Calculated properties

Q: What does GLLB-SC give for ilmenite-type CoTiO3 (using the r2SCAN+U-optimized structure)?
A: The calculated Eg^dir is 2.07 eV.

Task: estimate the vdW-DF2 result for Dy4GaSbS9 in Aea2, #41 (remark: 4f levels left out).
Answer: calculated Eg^dir 2.13 eV
Experiment gives Dy4GaSbS9 (Aea2) a band gap of 2.58 eV (orthorhombic).

Q: What does hybrid DFT (HSE06) give for BaAl4Se7 in Pc, #7?
A: The calculated Eg^dir is 3.47 eV.

Task: estimate the vdW-DF2 result for phenacite (Be2SiO4).
Answer: calculated Eg^dir 5.71 eV
When Be2SiO4 (R-3) is measured, the band gap is 8.5 eV (single crystal, 300 K, estimate from VUV reflection and luminescence excitation spectra).

Q: What does PBEsol-1/2 give for delta-CsPbI3 in Pnma (on the r2SCAN+rVV10 structure)?
A: The calculated Eg^dir is 3.70 eV.

Task: estimate the HSE06+D3 result for Ba3Ho2P4S16 in Pbcn, #60 (remark: 4f levels left out).
Answer: calculated Eg^dir 3.37 eV

Task: estimate the HSEsol result for HgSO4 in Pmn21.
Answer: calculated Eg^dir 3.86 eV

Task: estimate the HISS result for vacancy-ordered double perovskite Cs2TeBr6 (at the r2SCAN+rVV10 geometry).
Answer: calculated Eg^dir 3.02 eV

Q: What does an optimally tuned hybrid with spin-orbit coupling give for ZnB12O14(OH)10 in P2_1/c, #14 (at the r2SCAN+rVV10 geometry)?
A: The calculated Eg^dir is 10.29 eV.

Q: What does r²SCAN+D4 give for Cs2Ba3(P2O7)2 in P2_12_12_1, #19?
A: The calculated Eg^dir is 5.60 eV.

Task: estimate the QSGW result for Ba2YInSe5 in Cmc2_1, #36 (at the r2SCAN+rVV10 geometry).
Answer: calculated Eg^dir 2.96 eV
Experimentally, it has a band gap of 2.31 eV (powder, diffuse reflectance).

Q: What does r²SCAN0 give for wurtzite MgTe?
A: The calculated Eg^dir is 4.39 eV.
When it is measured, the band gap is 3.49 eV (β, wurtzite, direct).